Calculated properties

Compound  Symmetry  System  Method  Remark  Result  observed
AlRe₄Ti₅  No. 123  -  DFT-r2SCAN  -  crystallographic density D_x 11.03 g/cm^3; signed distance to the hull of all other phases (positive above) 28 meV atom⁻¹; cohesive energy of the solid 6.20 eV/atom; N(E_F) 0.62 per eV per atom  -
Re₃Ni₃₄O₄₀  No. 139  -  Boltzmann equation in r2SCAN+U  without scattering by spins  r2SCAN+U direction-averaged lattice thermal conductivity κ_L at 300 K 12.8 W m⁻¹ K⁻¹  -
LiNbO3-type magnesium metastannate  -  temperature: 300  Boltzmann equation in the hybrid HSE06  -  average lattice thermal conductivity at 300 K from the Boltzmann transport equation (HSE06) 16.91 W m⁻¹ K⁻¹; phonon thermal conductivity κ_ph in the direction where it is lowest, from the Boltzmann equation with HSE06 at 300 K 15.71 W m⁻¹ K⁻¹; κ_L,max/κ_L,min at 300 K (HSE06, BTE) 1.23; mean ratio of phonon linewidth to phonon frequency at 300 K from the Boltzmann equation with HSE06 force constants 1.07 %; HSE06 BTE fraction of phonon thermal conductivity arising from intermode tunneling at 300 K 1.60 %  MgSnO3 (phase not stated): thermal conductivity 0.0808 W/(cm K) (321.7 K, bulk density 5.18 g/cm3, water absorption 0.26%)
NaCl-type strontium telluride  -  -  DFT-HSE06  -  calculated E_g (direct) 3.29 eV  smallest direct gap 3.6 eV (optical spectroscopy)
Hf6O  R-3  (2-1-13) surface  DFT-r2SCAN  -  workfunction 4.0 eV  -
HfPS  No. 71  temperature: 300  DFT-HSE06  without scattering by electrons; metallic, and in good metals electrons carry most of the heat; the lattice part leaves out scattering by electrons, so may be too high  highest principal lattice thermal conductivity at 300 K from the Peierls–Boltzmann equation with the HSE06 hybrid functional 21.47 W m⁻¹ K⁻¹; mean lattice contribution to the thermal conductivity at 300 K with all elements monoisotopic (Boltzmann equation, HSE06) 19.14 W m⁻¹ K⁻¹; BTE-calculated a-axis lattice thermal conductivity κ_L at T = 300 K at the HSE06 level 21.22 W m⁻¹ K⁻¹; κ_L along b at 300 K (BTE, HSE06) 21.47 W m⁻¹ K⁻¹; κ_L along c at 300 K (HSE06, phonon BTE) 13.49 W m⁻¹ K⁻¹  -
In₂AgSbTe₂  No. 119  -  DFT-r2SCAN  -  crystallographic density D_x 5.73 g/cm^3; signed distance to the hull of all other phases (positive above) 8 meV atom⁻¹; cohesive energy of the solid 2.78 eV/atom  -
Co₂Er₅Te₂  No. 63  -  r2SCAN+rVV10  -  crystallographic density D_x 9.44 g/cm^3; signed distance to the hull of all other phases (positive above) -9 meV atom⁻¹; N(E_F) 0.48 per eV per atom  -
Hf4NiIr  I422  (310) surface  DFT-r2SCAN  -  surface energy per unit area 2.0 J m-2  -
cubic pyrochlore scandium pyrogermanate  -  (331) face  DFT-r2SCAN  -  surface energy per unit area 1.7 J m-2  -
WLa₆O₁₂  No. 148  -  derived from AMSET without the carriers' screening of phonons (r2SCAN's bands fitted to HSE06's, with spin-orbit coupling), and from the phonons' Boltzmann equation (r2SCAN)  -  n-type zT_max at 900 K with κ_lat extrapolated from 300 K 0.0127  -
MoIr7  Fm-3m  -  DFT-r2SCAN  -  crystallographic density D_x 20.85 g/cm^3; signed distance to the hull of all other phases (positive above) 38 meV atom⁻¹; N(E_F) 0.72 per eV per atom  -
VSc₆O₁₂  No. 148  -  DFT-r2SCAN  -  crystallographic density D_x 4.07 g/cm^3; signed distance to the hull of all other phases (positive above) 98 meV atom⁻¹; cohesive energy of the solid 6.73 eV/atom; N(E_F) 0.43 per eV per atom  -
In₃Cu₈Zr  No. 160  -  r2SCAN+rVV10  -  atomic volume 14 Å³ per atom  -
CsK₂HoP₂O₈  No. 164  -  DFT-HSE06  4f levels left out  calculated E_g (direct) 6.95 eV; calculated E_g^SOC 6.80 eV  -
spinel CdLu₂Se₄  -  -  DFT-r2SCAN  -  atomic volume 28 Å³ per atom  -